First-principles data

Q: What does SevenNet-l3i5 (machine-learned potential) give for CdIn2Se2Te2 in C2 (remark: without LO-TO splitting)?
A: The top optical phonon is 181 cm⁻¹.

Task: estimate the MACE-MPA-0 (machine-learned potential) result for ScNbSn4 in I422, no. 97 (remark: without LO-TO splitting).
Answer: top optical phonon 241 cm⁻¹

Q: What does r²SCAN give for GaAl2As3 in P3m1 (remark: without LO-TO splitting)?
A: The top optical phonon is 378 cm⁻¹.

Task: estimate the r²SCAN result for glaserite-type K1.5Na0.5SeO4 (remark: without LO-TO splitting).
Answer: top optical phonon 929 cm⁻¹

Task: estimate the PET-OMat-S (machine-learned potential) result for DyCo2SnGe in I4mm, no. 107 (remark: without LO-TO splitting).
Answer: top optical phonon 291 cm⁻¹

Task: estimate the GFN1-xTB (tight binding) result for Ge2Si9C in P3m1, no. 156 (remark: without LO-TO splitting).
Answer: top optical phonon 644 cm⁻¹

Experiment gives unstrained Ge3N4 (Fd-3m) a highest zone-centre phonon of 856 cm⁻¹ (powder, Raman spectroscopy).
Task: estimate the GGA-PBEsol result for beta-Ge3N4 in P63/m (+1.5% biaxial strain in the (0001) plane, other dimensions held) (remark: without LO-TO splitting).
Answer: top optical phonon 857 cm⁻¹

Experiment gives unstrained GaAs (F-43m) a highest zone-centre phonon of 267.5 cm⁻¹ (zone-centre TO phonon).
Q: What does GGA-PBEsol give for GaAs (lattice fixed to that of GaP) (remark: without LO-TO splitting)?
A: The top optical phonon is 305 cm⁻¹.

In experiments on unstrained La2O3 (P-3m1), the highest zone-centre phonon is 408 cm⁻¹ (single crystal, Raman spectroscopy).
Q: What does GGA-PBE give for hexagonal La2O3 in P-3m1, no. 164 ((0001) plane strained biaxially by +0.5%) (remark: without LO-TO splitting)?
A: The top optical phonon is 426 cm⁻¹.

Task: estimate the DFT-LDA result for 1T-PtSe2 in P-3m1 (remark: without LO-TO splitting).
Answer: top optical phonon 225 cm⁻¹

Task: estimate the PBEsol+D3 result for PbSi2C3 in P3m1 (at 6 GPa) (remark: without LO-TO splitting).
Answer: top optical phonon 914 cm⁻¹

Q: What does PET-OMAD-S (machine-learned potential) give for In2PAs in P-4m2 (-1.5% biaxial strain in the (001) plane) (remark: without LO-TO splitting)?
A: The top optical phonon is 303 cm⁻¹.

Task: estimate the DFT-LDA result for ordered Mg0.5Cd0.5Te in P4/mmm, no. 123 (remark: without LO-TO splitting).
Answer: top optical phonon 159 cm⁻¹

Q: What does DFT-LDA give for a free-standing 2D crystal of TiO2 (remark: without LO-TO splitting)?
A: The top optical phonon is 646 cm⁻¹.

Q: What does GGA-PBEsol give for ordered Hf0.5Ti0.5N in P4/mmm, no. 123 (remark: without LO-TO splitting)?
A: The top optical phonon is 578 cm⁻¹.

Task: estimate the GGA-PBE result for In4NP2As in R3m, no. 160 (remark: without LO-TO splitting).
Answer: top optical phonon 468 cm⁻¹

Q: What does GGA-PBE give for Sc4InAlN6 in C2/m, no. 12 (uniaxial [001] strain of +2%) (remark: without LO-TO splitting)?
A: The top optical phonon is 649 cm⁻¹.

Task: estimate the PET-OMat-S (machine-learned potential) result for ordered Cd0.5Zn0.5Se in R3m, no. 160 (remark: without LO-TO splitting).
Answer: top optical phonon 198 cm⁻¹

Q: What does PET-MAD-S 1.6 (machine-learned potential) give for RbNbO3 in P4mm, no. 99 (lattice fixed to that of KNbO3) (remark: without LO-TO splitting)?
A: The top optical phonon is 598 cm⁻¹.

Task: estimate the SevenNet-0+D3(BJ) (machine-learned potential) result for KCdSb in P4/nmm, no. 129 (uniaxial [110] strain of +0.75%) (remark: without LO-TO splitting).
Answer: top optical phonon 130 cm⁻¹

Q: What does GGA-PBEsol give for Sr2PdO3 in Immm, no. 71 (remark: without LO-TO splitting)?
A: The top optical phonon is 648 cm⁻¹.

Q: What does PET-OMat-S (machine-learned potential) give for Ti4GeCSn2 in Pm (remark: without LO-TO splitting)?
A: The top optical phonon is 564 cm⁻¹.

Q: What does MACE-MPA-0 (machine-learned potential) give for MgZnO2 in R-3m (+0.8% biaxial strain in the (0001) plane) (remark: without LO-TO splitting)?
A: The top optical phonon is 505 cm⁻¹.

Task: estimate the PET-OMat-S (machine-learned potential) result for Sn3Ge3N8 in Pm (remark: doubtful: the cell isn't fully relaxed; without LO-TO splitting).
Answer: top optical phonon 807 cm⁻¹